DFT results

HSE06 predicts that Sn3ZnTe4 (space group #166) has a density of states within about 0.2 eV of the Fermi level of 0.080 states/eV per atom.

SevenNet-0 (machine-learned potential) predicts that Ir2Sn2SeS (space group #7) (under biaxial strain of +2.4% in the (010) plane, other dimensions fixed) has an energy relative to the unstrained cell of 16.17 meV/atom and a mean in-plane stress, positive in tension of 5.112 GPa.

r2SCAN+rVV10 predicts that Fe2OTeCl2 (space group #59) (P = 1 GPa) has a volume of 19 Å³ per atom.

PBEsol gives Nb4Mn (space group #87) a density of states within about 0.2 eV of the Fermi level of 0.873 states/eV per atom, a shear modulus (Hill average) of 46.58 GPa, a Young's modulus (Hill average) of 129.7 GPa, an elastic constant C11 of 265.4 GPa, an elastic constant C12 of 179.5 GPa and an elastic constant C13 of 147.3 GPa.

AM05 predicts that Cs2PF6 (space group #225) (remark: doubtful: the average over energy may be far from the value at the Fermi level itself, and can even change the other way) has a density of states within about 0.2 eV of the Fermi level of 0.477 states/eV per atom.

Measurements on LaGaO3 (perovskite, Pnma) find a density of 7.208 g/cm³ (from unit-cell volume). PBEsol gives lanthanum gallate (LaGaO3) (space group #74) a density of 7.289 g/cm³, a mean distance to the nearest neighbour of 2.054 Å, a lattice constant a of 5.466 Å, a lattice constant b of 7.735 Å, a lattice constant c of 5.531 Å and a mean distance from the Ga site to its 6 nearest neighbours of 1.975 Å.

PBEsol gives Co2WGe3 (space group #115) a bulk modulus of 179 GPa.

r2SCAN gives KHgN3O6 (space group #146) a hole mass (harmonic mean over directions) of 1.462 m_e, a shear modulus (Hill average) of 7.74 GPa, a Young's modulus (Hill average) of 21.29 GPa, an elastic constant C11 of 40.61 GPa and an elastic constant C12 of 24.44 GPa.

HSE06 gives Pd2Si (space group P-62m) a density of states within about 0.2 eV of the Fermi level of 0.151 states/eV per atom.

HSE06+D3 gives ZrSn2S6 (space group P-31m) (P-31m order with 33% unlike pairs) a density of 4.097 g/cm³, a mean distance to the nearest neighbour of 2.559 Å, a lattice constant a of 6.333 Å and a lattice constant c of 12.16 Å.

r2SCAN gives HfZrNbN3 (space group P3m1) a density of 9.773 g/cm³, a mean distance to the nearest neighbour of 2.232 Å, a lattice constant a of 3.194 Å, a lattice constant c of 7.781 Å and a mean distance from the Zr site to its 6 nearest neighbours of 2.279 Å.

MACE-MPA-0 (machine-learned potential) predicts that FePt6Pd (space group P4/mmm) has a shear modulus (Hill average) of 75.83 GPa, a Young's modulus (Hill average) of 205.7 GPa, an elastic constant C11 of 303.6 GPa, an elastic constant C12 of 204.6 GPa, an elastic constant C13 of 203.8 GPa and an elastic constant C33 of 313.9 GPa.

r2SCAN gives GdZnSi (space group P-6m2) a longitudinal speed of sound in a polycrystal of 5.126 km/s, a transverse speed of sound in a polycrystal of 3.165 km/s and an elastic Debye temperature of 382.7 K.

PBEsol gives Fe12GaGe3 (space group #44) (spin polarisation off) a density of states within about 0.4 eV of the Fermi level of 1.988 states/eV per atom and an energy relative to the ferromagnetic start of 240.7 meV per Fe atom.

In the lab, unstrained Ru2Ge3 (tetragonal (high-temperature), P-4c2) shows a band gap of 0.34 eV (high-temperature phase, from resistivity, resistivity vs temperature). HSE06 gives Ru2Ge3 (space group R-3c) (-0.5% biaxial strain in the (10-10) plane) a calculated smallest direct gap of 1.041 eV, an energy relative to the unstrained cell of 0.770 meV/atom and a mean in-plane stress, positive in tension of -1.391 GPa.

Experiment gives CO2 (Pa-3) at ambient pressure a volume of 14.82 Å³/atom (150 K, diffraction). rVV10 gives carbon dioxide (CO2) (space group #136) (P = 1 GPa) a volume of 13 Å³ per atom.

r2SCANh gives BaK2GeSSe3 (space group #1) a calculated smallest direct gap of 3.027 eV.

r2SCAN+rVV10 gives Fe2Ir4GaAl (space group #123) (remark: without LO-TO splitting) a highest zone-center phonon of 354 cm⁻¹.

In experiments on Ni2Mo3O8 (P63mc), the band gap is 1.7 eV (polar hexagonal A2Mo3O8 (kamiokite type), single crystal, optical transmittance). SOGGA predicts that Ni2Mo3O8 (space group P63mc) (remark: doubtful: a label or description may not fit the structure that was computed) has a calculated band gap of 0.0 eV.

optB86b-vdW gives NbV7B8 (space group #5) (+3% (001) biaxial strain) a density of states within about 0.4 eV of the Fermi level of 0.399 states/eV per atom.

r2SCAN predicts that SbTeSe3 (space group P21/m) (at 3 GPa) (remark: doubtful: the cell's symmetry or starting geometry may have kept it from a lower structure) has a lattice constant a of 6.093 Å, a lattice constant b of 4.218 Å, a lattice constant c of 10.87 Å, a density of 5.828 g/cm³, a mean distance to the nearest neighbour of 2.626 Å and a shortest distance from Se to its first shell of neighbours of 2.455 Å.

PBEsol gives Ge6SSe2Te3 (space group C2/m) (remark: doubtful: the gap is so narrow that the bands may be crossed or inverted) a calculated smallest direct gap of 0.088 eV.

In the lab, Ti4AlN3 (P63/mmc) shows a volume of 11.33 Å³/atom (diffraction). r2SCAN predicts that 413 MAX phase Ti4AlN3 has a volume of 11 Å³ per atom.

MACE-MPA-0 (machine-learned potential) gives YScSe (space group #129) a volume of 22 Å³ per atom.